Computed values

PET-MAD-S 1.6 (machine-learned potential) gives NbMoCu6 (P-6m2) a mean atomic volume of 12.9 Å³ per atom. PBEsol gives MnPd (C2/m, monoclinic) (under 3 GPa) a mean atomic volume of 13.8 Å³ per atom. As measured, MnPd (P4/mmm) at ambient pressure has a volume of 14.84 Å³/atom (diffraction). AM05 predicts that Ni4GeSn (P-6m2) has a mean atomic volume of 12.6 Å³ per atom. r2SCAN predicts that orthorhombic PtSi (Pnma) (-3.6% biaxial strain in the (001) plane) has a mean atomic volume of 14.5 Å³ per atom. In the lab, unstrained PtSi (Pnma) shows a volume of 14.79 Å³/atom (diffraction). revPBE predicts that silver plumbite (C2/c, monoclinic) has a mean atomic volume of 19.5 Å³ per atom. Measurements on Ag2PbO2 (C2/c) find a volume of 17.34 Å³/atom (diffraction). MACE-MPA-0 (machine-learned potential) predicts that MnFeNi2 (Pmmm, orthorhombic) ((010) biaxial strain, ε = +1.5%) has a mean atomic volume of 11.8 Å³ per atom. BLYP predicts that MgY2NiAg (Cmmm) has a mean atomic volume of 23.2 Å³ per atom. PBEsol gives CoMoGe2 (P21, monoclinic) a mean atomic volume of 13.7 Å³ per atom. PBE+D3 predicts that RbZnCO3F (P-6m2) has a mean atomic volume of 13.8 Å³ per atom. MACE-MPA-0 (machine-learned potential) gives NaCdSb (Pnma, orthorhombic) ((001) biaxial strain, ε = -0.8%) a mean atomic volume of 27.2 Å³ per atom. LDA gives 1T-titanium(IV) selenide a mean atomic volume of 19.8 Å³ per atom. In experiments on it, the volume is 21.80 Å³/atom (diffraction). SevenNet-0 (machine-learned potential) predicts that NaH (Fm-3m) (-0.5% biaxial strain in the (001) plane) has a mean atomic volume of 14.0 Å³ per atom. When unstrained NaH (Fm-3m) is measured, the volume is 14.53 Å³/atom (diffraction). r2SCAN+D3(BJ) gives ordered Hf0.5Zr0.5TaSe4 (P2/m, monoclinic) a mean atomic volume of 23.5 Å³ per atom. GFN1-xTB (tight binding) predicts that ordered Ge0.25Si0.75 (Pmm2, orthorhombic) has a mean atomic volume of 22.5 Å³ per atom. PBEsol predicts that BeHgZn2Te4 (I-42m, tetragonal) has a mean atomic volume of 27.9 Å³ per atom. PBEsol gives Ir (P63/mmc) a mean atomic volume of 14.1 Å³ per atom. In experiments on Ir (Fm-3m), the volume is 14.15 Å³/atom (diffraction). PBEsol gives YGa2AlN4 (Pm) (-1.6% uniaxial strain along [100]) a mean atomic volume of 12.5 Å³ per atom. PET-MAD-S 1.6 (machine-learned potential) predicts that InAl3N4 (P3m1) has a mean atomic volume of 11.6 Å³ per atom. LDA gives Sc2Ge2Se5 (P-3m1, trigonal) a mean atomic volume of 22.2 Å³ per atom. PET-OMAD-S (machine-learned potential) gives Hf2Ti2CN3 (Pmm2, orthorhombic) a mean atomic volume of 10.6 Å³ per atom. PET-OMAD-S (machine-learned potential) predicts that TiSi2O6 (C222, orthorhombic) (under 3 GPa) has a mean atomic volume of 15.3 Å³ per atom. LDA gives CsKPdBr4 (Pmmm, orthorhombic) a mean atomic volume of 33.9 Å³ per atom. rigid-ion Morse (force field) predicts that SrAl2SnO6 (R32, rhombohedral) has a mean atomic volume of 10.5 Å³ per atom. vdW-DF-cx predicts that alpha-caesium lead triiodide (Pm-3m, cubic) has a mean atomic volume of 49.9 Å³ per atom. Experiment gives CsPbI3 (Pnma) a volume of 44.39 Å³/atom (293 K, diffraction). PBE gives LiRuGa2 (Fm-3m, cubic) a mean atomic volume of 14.0 Å³ per atom. In experiments on it, the volume is 14.03 Å³/atom (diffraction). PET-OMAD-S (machine-learned potential) gives zinc tin nitride (R3m, rhombohedral) a mean atomic volume of 13.5 Å³ per atom. SCAN predicts that TaNb2VN4 (R3m, rhombohedral) (under 1.5 GPa) has a mean atomic volume of 10.3 Å³ per atom. PBE gives Ge2ScGa3S8 (C222) a mean atomic volume of 19.7 Å³ per atom. PBEsol predicts that 4H-germanium has a mean atomic volume of 22.8 Å³ per atom. In experiments on Ge (Fd-3m), the volume is 22.64 Å³/atom (298 K, diffraction). MACE-MPA-0 (machine-learned potential) gives Sr2TiSnO6 (P4/mcc, tetragonal) a mean atomic volume of 12.9 Å³ per atom. MACE-MPA-0+D3(BJ) (machine-learned potential) predicts that ordered In0.5Ga0.5S (P-6m2, hexagonal) has a mean atomic volume of 24.3 Å³ per atom. r2SCAN+D3(BJ) predicts that ordered AlP0.5As0.5 (R3m, rhombohedral) ((0001) biaxial strain, ε = +1%) has a mean atomic volume of 21.8 Å³ per atom.